DFT results

Formula & Space group & Case & Functional & Remark & Result & expt. \\
\hline
YTaO$_{4}$ & P$\bar{4}$m2 & under 3 GPa & optB88-vdW & - & calculated band gap 2.40 eV & YTaO4 (phase not stated) at ambient pressure: optical gap 5.2 eV (luminescence excitation spectrum) \\
rock-salt CsCl & Fm-3m & -2% biaxial strain in the (001) plane & DFT (PBEsol) & - & lowest optical phonon at the zone centre (negative if imaginary) 89.30 cm⁻¹; mean electronic relative permittivity 2.551; long-wavelength refractive index (mean over directions) 1.597; birefringence (extraordinary less ordinary index) -0.013 & unstrained CsCl (B1, Fm-3m): refractive index 1.534 (at 589 nm, high-temperature form); unstrained CsCl (Pm-3m): electronic permittivity 2.6 (table mostly at 300 K) \\
ZrGeTe & P4/nmm & ε_[001] = -1.2%, uniaxial & r2SCAN+rVV10 & without LO-TO splitting & highest zone-center phonon frequency 244 cm⁻¹ & - \\
Ag$_{5}$PS$_{4}$Cl$_{2}$ & Amm2 & - & HSE06@PBE & - & calculated band gap 2.60 eV & optical gap 2.71 eV (at room temperature, by diffuse reflectance) \\
Ga$_{2}$Al$_{3}$BN$_{6}$ & P3m1 & - & DFT (PBE) & - & volume 10.3 Å³ per atom & - \\
Ge3Si & R-3m & +0.5% biaxial strain in the (0001) plane & DFT (PBE) & doubtful: the gap is so narrow that the bands may be inverted & mean electron effective mass 0.06 electron masses & - \\
BaCd2PAs & P4mm & - & DFT (PBEsol) & - & volume 28.9 Å³ per atom & - \\
PbCdS2 & R-3m & - & PET-OMAD-S (machine-learned potential) & - & shear modulus (Hill average) 25.76 GPa; Young's modulus (Hill average) 68.60 GPa; elastic constant C11 98.14 GPa; elastic constant C12 51.56 GPa; elastic constant C13 52.77 GPa; elastic constant C33 100.5 GPa & - \\
HfSnSO & P3m1 & - & DFT (PBEsol) & - & density of states within about 0.2 eV of the Fermi level 0.693 states/eV per atom; mean Fermi velocity 3.484 10⁵ m/s & - \\
TlBi$_{2}$ & P6/mmm & - & DFT-LDA & - & calculated band gap 0.00 eV & band gap 0 eV (a metal, no gap) \\
Mg4Bi2BrCl & P2/m & - & PET-OMat-S (machine-learned potential) & doubtful: the cells may differ in a second way, such as a distortion that only some of them made, so their differences needn't come from the stated change & formation energy -0.69 eV per atom & - \\
InSb & Cmcm & - & DFT (r2SCAN) & - & formation energy -0.06 eV per atom & InSb (F-43m): formation enthalpy -30.5 kJ/mol, or -0.158 eV/atom \\
Cu$_{2}$AuSn & Fm$\bar{3}$m & - & DFT (r2SCAN) & - & density of states within about 0.2 eV of the Fermi level 0.261 states/eV per atom; mean Fermi velocity 11.42 10⁵ m/s & - \\
In3AlP2As2 & Cm & +4.5% biaxial strain in the (100) plane, other dimensions held & DFT-LDA & doubtful: the gap is so narrow that the bands may be crossed or inverted & calculated smallest direct gap 0.134 eV & - \\
La$_{3}$Ta$_{2}$N$_{3}$O$_{4}$ & I$\bar{4}$m2 & -2.25% [110] uniaxial strain, lateral dimensions fixed & PET-OMat-S (machine-learned potential) & - & energy relative to the unstrained cell 5.941 meV/atom; uniaxial stress, positive in tension -6.066 GPa & - \\
HfOS & P213 & - & DFT (PBEsol) & - & calculated smallest direct gap 3.474 eV & - \\